Calculated properties

Within DFT-PBEsol, Sc3FeO6 (Cmc21) (no spin) is found to have a volume per atom of 10.7 Å³/atom.

Within MACE-MPA-0 (machine-learned potential), CuIn4GaO8 (F-43m) is found to have a volume per atom of 13.2 Å³/atom.

orthorhombic B4RuU (Cmmm) (+1% uniaxial strain along [001]) was studied in r2SCAN+rVV10, where its volume per atom equals 10.0 Å³/atom.

tetragonal Cd4SSeTe2 (P-4m2) was studied in DFT (LDA), where its volume per atom equals 28.8 Å³/atom.

triclinic C16H10HgN4O2 (P-1) (at 4.5 GPa) was studied in r2SCAN+D3(BJ), where its volume per atom equals 8.7 Å³/atom. Experimentally, C16H10HgN4O2 (P-1) at ambient pressure has a volume of 10.44 Å³/atom (85 K, diffraction).

orthorhombic ordered Ge0.5Sn0.5Te2 (Cmc2_1) was studied in rev-vdW-DF2, where its volume per atom equals 31.0 Å³/atom.

Within DFT-r2SCAN, CrPd3As2 (Ibam) is found to have a volume per atom of 15.7 Å³/atom.

Within MACE-MPA-0 (machine-learned potential), monoclinic ordered Sc2Te0.75Se2.25 (C2) (+3% biaxial strain in the (010) plane) is found to have a volume per atom of 27.1 Å³/atom.

Within DFT-r2SCAN, tetragonal AuNi2Pd9 (P4/mmm) (at 6 GPa) (remark: doubtful) is found to have a volume per atom of 14.2 Å³/atom.

trigonal AlAsIn2N2 (P3m1) (-2% biaxial strain in the (0001) plane) was studied in GAM, where its volume per atom equals 18.0 Å³/atom.

Within DFT-r2SCAN, tetragonal Co3Mn4Pd (P4/mmm) is found to have a volume per atom of 12.4 Å³/atom.

orthorhombic N2STi2 (Cmc2_1) (-1% uniaxial strain along [001]) was studied in DFT-PBEsol, where its volume per atom equals 17.6 Å³/atom.